Simulation summary

compound  space group  system  experimental value  functional  ionization potential [eV]
CaSnO3 (calcium stannate)  C2/m, no. 12  (10-1) surface  CaSnO3 (Pnma): ionisation energy 8.305 eV (film, 12 nm, in situ UPS)  r2SCAN meta-GGA  5.70
AgZnGaS3(010)  Cm, no. 8  -  -  r2SCAN+rVV10  6.14
MnSeO3 (manganese selenite)  Pnma, no. 62  (001) surface  -  r2SCAN meta-GGA  5.45
Tl2ThTe3  C2/m  (001) surface  -  r2SCAN meta-GGA  4.41
K3(SH)S  P21/c  (011) surface  -  r2SCAN+rVV10  2.90
Li2C2O4 (lithium oxalate)  P21/c, no. 14  (10-1) surface  -  r2SCAN meta-GGA  6.81
Sr3MoO6(21-34)  R-3, no. 148  -  -  r2SCAN meta-GGA  4.02
CuNiMnO4  P4122  (110) surface  -  r2SCAN+U  5.55
BaLu2O4(100)  Pnma, no. 62  -  -  r2SCAN meta-GGA  3.02
VO(AsO4) (vanadyl arsenate)  P21/c, no. 14  (010) surface  -  r2SCAN meta-GGA  8.51
pyrophanite (manganese titanate)  R-3, no. 148  (0001) surface  -  r2SCAN meta-GGA  4.19
lenaite (silver iron sulfide)  -  (100) surface  -  r2SCAN meta-GGA  5.98
Sb2AsS2(20-1)  C2/m, no. 12  -  -  r2SCAN+rVV10  4.51
MnGe2Se4(001)  P21/m, no. 11  -  -  r2SCAN+rVV10  5.16
ordered Mg0.5Hg0.5S(001)  P-4m2, no. 115  -  -  r2SCAN+rVV10  6.33
HfSnS3(001)  Pnma, no. 62  -  -  r2SCAN+rVV10  5.70